Calculated properties

Cu1 In1 S5 Zn3 (P1, no. 1) / Boltzmann equation in r2SCAN / share of the lattice thermal conductivity that is tunnelling between modes at 300 K by the Boltzmann equation in r2SCAN: 2.00 % / ratio of the best direction's lattice thermal conductivity to the worst's at 300 K by the Boltzmann equation in r2SCAN: 1.16 / lattice thermal conductivity in its worst direction at 300 K by the Boltzmann equation in r2SCAN: 11.16 W/(m K) / mean width of the phonons, as a share of their frequency, at 300 K by the Boltzmann equation in r2SCAN: 1.90 % / mean lattice thermal conductivity at 300 K by the Boltzmann equation in r2SCAN: 11.93 W/(m K)
Pb1 Te1 Y2 (I4_1/amd, no. 141) / Boltzmann equation in r2SCAN+rVV10 / share of the lattice thermal conductivity that is tunnelling between modes at 300 K by the Boltzmann equation in r2SCAN: 1.30 % / mean width of the phonons, as a share of their frequency, at 300 K by the Boltzmann equation in r2SCAN: 0.59 %
Al3 Cs2 F12 Li1 (R-3m, no. 166) / Boltzmann equation in r2SCAN / share of the lattice thermal conductivity that is tunnelling between modes at 300 K by the Boltzmann equation in r2SCAN: 25.68 % / ratio of the best direction's lattice thermal conductivity to the worst's at 300 K by the Boltzmann equation in r2SCAN: 2.40 / lattice thermal conductivity in its worst direction at 300 K by the Boltzmann equation in r2SCAN: 1.00 W/(m K) / mean width of the phonons, as a share of their frequency, at 300 K by the Boltzmann equation in r2SCAN: 3.53 % / mean lattice thermal conductivity in r2SCAN at 300 K: 1.92 W/(m K)
ordered ZnTe0.5Se0.5 (I-42d, no. 122) / Boltzmann equation in r2SCAN / share of the lattice thermal conductivity that is tunnelling between modes at 300 K by the Boltzmann equation in r2SCAN: 1.60 % / ratio of the best direction's lattice thermal conductivity to the worst's at 300 K by the Boltzmann equation in r2SCAN: 1.02 / lattice thermal conductivity in its worst direction at 300 K by the Boltzmann equation in r2SCAN: 11.03 W/(m K) / mean width of the phonons, as a share of their frequency, at 300 K by the Boltzmann equation in r2SCAN: 0.92 % / mean lattice thermal conductivity at 300 K by the Boltzmann equation in r2SCAN: 11.16 W/(m K)
Ba1 Bi1 Lu1 O6 Sr1 (Pc, no. 7) / Boltzmann equation in r2SCAN / share of the lattice thermal conductivity that is tunnelling between modes at 300 K by the Boltzmann equation in r2SCAN: 18.14 % / ratio of the best direction's lattice thermal conductivity to the worst's at 300 K by the Boltzmann equation in r2SCAN: 1.06 / lattice thermal conductivity in its worst direction at 300 K by the Boltzmann equation in r2SCAN: 2.42 W/(m K) / mean width of the phonons, as a share of their frequency, at 300 K by the Boltzmann equation in r2SCAN: 3.55 % / mean lattice thermal conductivity in r2SCAN at 300 K: 2.5 W/(m K)
zincblende Ge0.5Si0.5 / Boltzmann equation in r2SCAN / share of the lattice thermal conductivity that is tunnelling between modes at 300 K by the Boltzmann equation in r2SCAN: 0.23 % / ratio of the best direction's lattice thermal conductivity to the worst's at 300 K by the Boltzmann equation in r2SCAN: 1.00 / lattice thermal conductivity in its worst direction at 300 K by the Boltzmann equation in r2SCAN: 135.15 W/(m K) / mean width of the phonons, as a share of their frequency, at 300 K by the Boltzmann equation in r2SCAN: 0.16 % / mean lattice thermal conductivity at 300 K by the Boltzmann equation in r2SCAN: 135.15 W/(m K) / mean lattice thermal conductivity in r2SCAN at 300 K in grains of 20 nm: 10.39 W/(m K)
In3 N4 Y1 (Cm, no. 8) / Boltzmann equation in r2SCAN / share of the lattice thermal conductivity that is tunnelling between modes at 300 K by the Boltzmann equation in r2SCAN: 0.00 % / ratio of the best direction's lattice thermal conductivity to the worst's at 300 K by the Boltzmann equation in r2SCAN: 1.40 / lattice thermal conductivity in its worst direction at 300 K by the Boltzmann equation in r2SCAN: 37.51 W/(m K) / mean width of the phonons, as a share of their frequency, at 300 K by the Boltzmann equation in r2SCAN: 0.30 % / mean lattice thermal conductivity in r2SCAN at 300 K: 44.5 W/(m K)
Al5 O12 Sc3 (Ia-3d, no. 230) / Boltzmann equation in r2SCAN / share of the lattice thermal conductivity that is tunnelling between modes at 300 K by the Boltzmann equation in r2SCAN: 31.90 % / ratio of the best direction's lattice thermal conductivity to the worst's at 300 K by the Boltzmann equation in r2SCAN: 1.00 / lattice thermal conductivity in its worst direction at 300 K by the Boltzmann equation in r2SCAN: 5.18 W/(m K) / mean width of the phonons, as a share of their frequency, at 300 K by the Boltzmann equation in r2SCAN: 2.56 % / mean lattice thermal conductivity at 300 K by the Boltzmann equation in r2SCAN: 5.18 W/(m K) / mean lattice thermal conductivity in r2SCAN at 300 K in grains of 20 nm: 3.1 W/(m K)
chalcopyrite CuGaTe2 (I-42d) / Boltzmann equation in r2SCAN / share of the lattice thermal conductivity that is tunnelling between modes at 300 K by the Boltzmann equation in r2SCAN: 1.25 % / ratio of the best direction's lattice thermal conductivity to the worst's at 300 K by the Boltzmann equation in r2SCAN: 1.00 / lattice thermal conductivity in its worst direction at 300 K by the Boltzmann equation in r2SCAN: 11.81 W/(m K) / mean width of the phonons, as a share of their frequency, at 300 K by the Boltzmann equation in r2SCAN: 1.01 % / mean lattice thermal conductivity in r2SCAN at 300 K: 11.83 W/(m K); vs observed: thermal conductivity 7.4 W/(m K) (300 K)
GeSiTe3 (P-31m) / Boltzmann equation in r2SCAN+rVV10 / share of the lattice thermal conductivity that is tunnelling between modes at 300 K by the Boltzmann equation in r2SCAN: 5.28 % / mean width of the phonons, as a share of their frequency, at 300 K by the Boltzmann equation in r2SCAN: 2.05 %
LaNb3O9 (P21/m) / Boltzmann equation in r2SCAN / share of the lattice thermal conductivity that is tunnelling between modes at 300 K by the Boltzmann equation in r2SCAN: 27.60 % / ratio of the lattice thermal conductivity in r2SCAN at 300 K in the best direction to that in the worst: 1.65 / lattice thermal conductivity in r2SCAN at 300 K in the worst direction: 1.25 W/(m K) / mean width of the phonons, as a share of their frequency, in r2SCAN at 300 K: 3.9 % / mean lattice thermal conductivity at 300 K by the Boltzmann equation in r2SCAN: 1.62 W/(m K)
powellite (calcium molybdate) / Boltzmann equation in r2SCAN / share of the lattice thermal conductivity that is tunnelling between modes at 300 K by the Boltzmann equation in r2SCAN: 10.90 % / ratio of the best direction's lattice thermal conductivity to the worst's at 300 K by the Boltzmann equation in r2SCAN: 1.09 / lattice thermal conductivity in its worst direction at 300 K by the Boltzmann equation in r2SCAN: 3.29 W/(m K) / mean width of the phonons, as a share of their frequency, in r2SCAN at 300 K: 2.4 % / mean lattice thermal conductivity in r2SCAN at 300 K: 3.49 W/(m K); vs observed: thermal conductivity 3.97 W/(m K) (298 K)
magnesium telluride (F-43m, no. 216) / Boltzmann equation in r2SCAN / share of the lattice thermal conductivity that is tunnelling between modes at 300 K by the Boltzmann equation in r2SCAN: 0.64 % / ratio of the best direction's lattice thermal conductivity to the worst's at 300 K by the Boltzmann equation in r2SCAN: 1.00 / lattice thermal conductivity in its worst direction at 300 K by the Boltzmann equation in r2SCAN: 18.13 W/(m K) / mean width of the phonons, as a share of their frequency, at 300 K by the Boltzmann equation in r2SCAN: 0.79 % / mean lattice thermal conductivity at 300 K by the Boltzmann equation in r2SCAN: 18.13 W/(m K) / mean lattice thermal conductivity in r2SCAN at 300 K in grains of 20 nm: 3.15 W/(m K)
Ir1 O12 Y6 (R-3, no. 148) / Boltzmann equation in r2SCAN / share of the lattice thermal conductivity that is tunnelling between modes at 300 K by the Boltzmann equation in r2SCAN: 8.11 % / mean width of the phonons, as a share of their frequency, at 300 K by the Boltzmann equation in r2SCAN: 2.05 %
X1-lutetium oxyorthosilicate / Boltzmann equation in r2SCAN / share of the lattice thermal conductivity that is tunnelling between modes at 300 K by the Boltzmann equation in r2SCAN: 10.42 % / ratio of the best direction's lattice thermal conductivity to the worst's at 300 K by the Boltzmann equation in r2SCAN: 1.73 / lattice thermal conductivity in r2SCAN at 300 K in the worst direction: 2.72 W/(m K) / mean width of the phonons, as a share of their frequency, at 300 K by the Boltzmann equation in r2SCAN: 1.97 % / mean lattice thermal conductivity at 300 K by the Boltzmann equation in r2SCAN: 3.78 W/(m K); vs observed: Lu2SiO5 (monoclinic C, C2/c): thermal conductivity 5.3 W/(m K) (single crystal)
VO2(B) (C2/m) / Boltzmann equation in r2SCAN / share of the lattice thermal conductivity that is tunnelling between modes at 300 K by the Boltzmann equation in r2SCAN: 6.12 % / mean width of the phonons, as a share of their frequency, at 300 K by the Boltzmann equation in r2SCAN: 2.19 %
Ag2 Ga2 S3 Se1 (C2, no. 5) / Boltzmann equation in r2SCAN / share of the lattice thermal conductivity that is tunnelling between modes at 300 K by the Boltzmann equation in r2SCAN: 14.94 % / ratio of the best direction's lattice thermal conductivity to the worst's at 300 K by the Boltzmann equation in r2SCAN: 1.19 / lattice thermal conductivity in its worst direction at 300 K by the Boltzmann equation in r2SCAN: 0.72 W/(m K) / mean width of the phonons, as a share of their frequency, at 300 K by the Boltzmann equation in r2SCAN: 4.00 % / mean lattice thermal conductivity at 300 K by the Boltzmann equation in r2SCAN: 0.79 W/(m K)
Hf3 N2 O3 (Cmcm, no. 63) / Boltzmann equation in r2SCAN / share of the lattice thermal conductivity that is tunnelling between modes at 300 K by the Boltzmann equation in r2SCAN: 2.07 % / ratio of the best direction's lattice thermal conductivity to the worst's at 300 K by the Boltzmann equation in r2SCAN: 1.41 / lattice thermal conductivity in its worst direction at 300 K by the Boltzmann equation in r2SCAN: 12.46 W/(m K) / mean width of the phonons, as a share of their frequency, at 300 K by the Boltzmann equation in r2SCAN: 1.38 % / mean lattice thermal conductivity at 300 K by the Boltzmann equation in r2SCAN: 15.55 W/(m K) / mean lattice thermal conductivity in r2SCAN at 300 K in grains of 20 nm: 4.47 W/(m K)
AgCu2TaS4 (P-42m) / Boltzmann equation in r2SCAN / share of the lattice thermal conductivity that is tunnelling between modes at 300 K by the Boltzmann equation in r2SCAN: 2.41 % / ratio of the best direction's lattice thermal conductivity to the worst's at 300 K by the Boltzmann equation in r2SCAN: 1.39 / lattice thermal conductivity in its worst direction at 300 K by the Boltzmann equation in r2SCAN: 2.69 W/(m K) / mean width of the phonons, as a share of their frequency, at 300 K by the Boltzmann equation in r2SCAN: 3.10 % / mean lattice thermal conductivity in r2SCAN at 300 K: 3.39 W/(m K)
LiTlPbO4 (Imma) / Boltzmann equation in r2SCAN / share of the lattice thermal conductivity that is tunnelling between modes at 300 K by the Boltzmann equation in r2SCAN: 12.61 % / ratio of the best direction's lattice thermal conductivity to the worst's at 300 K by the Boltzmann equation in r2SCAN: 1.27 / lattice thermal conductivity in its worst direction at 300 K by the Boltzmann equation in r2SCAN: 2.90 W/(m K) / mean width of the phonons, as a share of their frequency, at 300 K by the Boltzmann equation in r2SCAN: 6.90 % / mean lattice thermal conductivity in r2SCAN at 300 K: 3.22 W/(m K)
B1 Rb1 Se3 (P2_1/c, no. 14) / Boltzmann equation in r2SCAN / share of the lattice thermal conductivity that is tunnelling between modes at 300 K by the Boltzmann equation in r2SCAN: 20.00 % / ratio of the best direction's lattice thermal conductivity to the worst's at 300 K by the Boltzmann equation in r2SCAN: 2.74 / lattice thermal conductivity in its worst direction at 300 K by the Boltzmann equation in r2SCAN: 0.31 W/(m K) / mean width of the phonons, as a share of their frequency, at 300 K by the Boltzmann equation in r2SCAN: 3.70 % / mean lattice thermal conductivity in r2SCAN at 300 K: 0.50 W/(m K)
BaSiN2 (Cmce) / Boltzmann equation in r2SCAN / share of the lattice thermal conductivity that is tunnelling between modes at 300 K by the Boltzmann equation in r2SCAN: 3.01 % / ratio of the best direction's lattice thermal conductivity to the worst's at 300 K by the Boltzmann equation in r2SCAN: 2.59 / lattice thermal conductivity in its worst direction at 300 K by the Boltzmann equation in r2SCAN: 3.85 W/(m K) / mean width of the phonons, as a share of their frequency, at 300 K by the Boltzmann equation in r2SCAN: 1.28 % / mean lattice thermal conductivity in r2SCAN at 300 K: 7.64 W/(m K)
orthorhombic antiperovskite Ba3GeO / Boltzmann equation in r2SCAN+rVV10 / share of the lattice thermal conductivity that is tunnelling between modes at 300 K by the Boltzmann equation in r2SCAN: 19.82 % / ratio of the best direction's lattice thermal conductivity to the worst's at 300 K by the Boltzmann equation in r2SCAN: 1.09 / lattice thermal conductivity in its worst direction at 300 K by the Boltzmann equation in r2SCAN: 1.15 W/(m K) / mean width of the phonons, as a share of their frequency, at 300 K by the Boltzmann equation in r2SCAN: 5.28 % / mean lattice thermal conductivity at 300 K by the Boltzmann equation in r2SCAN: 1.20 W/(m K) / mean lattice thermal conductivity in r2SCAN with dispersion forces at 300 K in grains of 20 nm: 0.796 W/(m K); vs observed: thermal conductivity 0.77 W/(m K) (polycrystal, 80.4% dense, 300 K, less the electrons' part, laser flash)
Ba1 Mg2 O3 (Immm, no. 71) / Boltzmann equation in r2SCAN / share of the lattice thermal conductivity that is tunnelling between modes at 300 K by the Boltzmann equation in r2SCAN: 4.06 % / ratio of the best direction's lattice thermal conductivity to the worst's at 300 K by the Boltzmann equation in r2SCAN: 1.41 / lattice thermal conductivity in its worst direction at 300 K by the Boltzmann equation in r2SCAN: 7.90 W/(m K) / mean width of the phonons, as a share of their frequency, in r2SCAN at 300 K: 1.8 % / mean lattice thermal conductivity in r2SCAN at 300 K: 9.53 W/(m K)
half-Heusler hafnium nickel tin / Boltzmann equation in r2SCAN / share of the lattice thermal conductivity that is tunnelling between modes at 300 K by the Boltzmann equation in r2SCAN: 0.41 % / ratio of the best direction's lattice thermal conductivity to the worst's at 300 K by the Boltzmann equation in r2SCAN: 1.00 / lattice thermal conductivity in its worst direction at 300 K by the Boltzmann equation in r2SCAN: 19.05 W/(m K) / mean width of the phonons, as a share of their frequency, in r2SCAN at 300 K: 0.5 % / mean lattice thermal conductivity at 300 K by the Boltzmann equation in r2SCAN: 19.05 W/(m K); vs observed: thermal conductivity 6.7 W/(m K) (300 K)
Ge1 O5 Pb3 (P2_1, no. 4) / Boltzmann equation in r2SCAN / share of the lattice thermal conductivity that is tunnelling between modes at 300 K by the Boltzmann equation in r2SCAN: 33.00 % / ratio of the best direction's lattice thermal conductivity to the worst's at 300 K by the Boltzmann equation in r2SCAN: 1.24 / lattice thermal conductivity in its worst direction at 300 K by the Boltzmann equation in r2SCAN: 0.81 W/(m K) / mean width of the phonons, as a share of their frequency, in r2SCAN at 300 K: 6.4 % / mean lattice thermal conductivity in r2SCAN at 300 K: 0.88 W/(m K)
MgCdSi2P4 (I-4) / Boltzmann equation in r2SCAN / share of the lattice thermal conductivity that is tunnelling between modes at 300 K by the Boltzmann equation in r2SCAN: 0.76 % / ratio of the best direction's lattice thermal conductivity to the worst's at 300 K by the Boltzmann equation in r2SCAN: 1.10 / lattice thermal conductivity in its worst direction at 300 K by the Boltzmann equation in r2SCAN: 12.63 W/(m K) / mean width of the phonons, as a share of their frequency, at 300 K by the Boltzmann equation in r2SCAN: 0.74 % / mean lattice thermal conductivity in r2SCAN at 300 K: 13.5 W/(m K)
ordered Mg0.25Zn0.75Se (I-42m, no. 121) / Boltzmann equation in r2SCAN / share of the lattice thermal conductivity that is tunnelling between modes at 300 K by the Boltzmann equation in r2SCAN: 1.00 % / ratio of the best direction's lattice thermal conductivity to the worst's at 300 K by the Boltzmann equation in r2SCAN: 1.00 / lattice thermal conductivity in its worst direction at 300 K by the Boltzmann equation in r2SCAN: 12.88 W/(m K) / mean width of the phonons, as a share of their frequency, at 300 K by the Boltzmann equation in r2SCAN: 0.90 % / mean lattice thermal conductivity at 300 K by the Boltzmann equation in r2SCAN: 12.92 W/(m K)
Cd1 Ga1 S1 Sb1 (R3m, no. 160) / Boltzmann equation in r2SCAN / share of the lattice thermal conductivity that is tunnelling between modes at 300 K by the Boltzmann equation in r2SCAN: 0.43 % / ratio of the best direction's lattice thermal conductivity to the worst's at 300 K by the Boltzmann equation in r2SCAN: 1.18 / lattice thermal conductivity in its worst direction at 300 K by the Boltzmann equation in r2SCAN: 10.24 W/(m K) / mean width of the phonons, as a share of their frequency, at 300 K by the Boltzmann equation in r2SCAN: 1.02 % / mean lattice thermal conductivity in r2SCAN at 300 K: 11.45 W/(m K)
corundum-type Mg4Nb2O9 / Boltzmann equation in r2SCAN / share of the lattice thermal conductivity that is tunnelling between modes at 300 K by the Boltzmann equation in r2SCAN: 8.22 % / ratio of the best direction's lattice thermal conductivity to the worst's at 300 K by the Boltzmann equation in r2SCAN: 1.07 / lattice thermal conductivity in its worst direction at 300 K by the Boltzmann equation in r2SCAN: 7.44 W/(m K) / mean width of the phonons, as a share of their frequency, at 300 K by the Boltzmann equation in r2SCAN: 1.77 % / mean lattice thermal conductivity in r2SCAN at 300 K: 7.6 W/(m K)
Sr3GeN3 (R-3) / Boltzmann equation in r2SCAN / share of the lattice thermal conductivity that is tunnelling between modes at 300 K by the Boltzmann equation in r2SCAN: 5.00 % / ratio of the best direction's lattice thermal conductivity to the worst's at 300 K by the Boltzmann equation in r2SCAN: 1.13 / lattice thermal conductivity in r2SCAN at 300 K in the worst direction: 4.39 W/(m K) / mean width of the phonons, as a share of their frequency, at 300 K by the Boltzmann equation in r2SCAN: 2.00 % / mean lattice thermal conductivity at 300 K by the Boltzmann equation in r2SCAN: 4.76 W/(m K)
Al1 B1 Mg1 O4 (Pnma, no. 62) / Boltzmann equation in r2SCAN / share of the lattice thermal conductivity that is tunnelling between modes at 300 K by the Boltzmann equation in r2SCAN: 2.90 % / ratio of the best direction's lattice thermal conductivity to the worst's at 300 K by the Boltzmann equation in r2SCAN: 1.98 / lattice thermal conductivity in r2SCAN at 300 K in the worst direction: 11.84 W/(m K) / mean width of the phonons, as a share of their frequency, at 300 K by the Boltzmann equation in r2SCAN: 0.95 % / mean lattice thermal conductivity at 300 K by the Boltzmann equation in r2SCAN: 19.04 W/(m K)